First-principles data

With HSE06@PBE, we obtain for a (100)-oriented surface of Cd$_{2}$HgTe$_{3}$ in I$\bar{4}$m2, #119 (t$_{film}$ = 9.4 Å) a calculated lowest direct bandgap of 1.645 eV.
With HSEsol, we obtain for a (100)-oriented surface of ordered Ge$_{0.5}$Si$_{0.5}$O$_{2}$ in P$\bar{4}$2$_{1}$m, #113 (t$_{film}$ = 4.3 Å) a calculated lowest direct bandgap of 5.020 eV.
Calculations on a freestanding sheet of InTe (indium(II) telluride) in R3m, #160 (number of layers: 3) with DFT-HSE06 yield a calculated lowest direct bandgap of 1.373 eV. Experimentally, InTe (P63/mmc) has a band gap of 1.8 eV (film, 2 layers, scanning tunnelling spectroscopy).
With HSE06@PBE, we obtain for a freestanding sheet of ordered MoTe$_{1.5}$S$_{0.5}$ in Cm, #8 (layer count 1) a calculated lowest direct bandgap of 1.581 eV.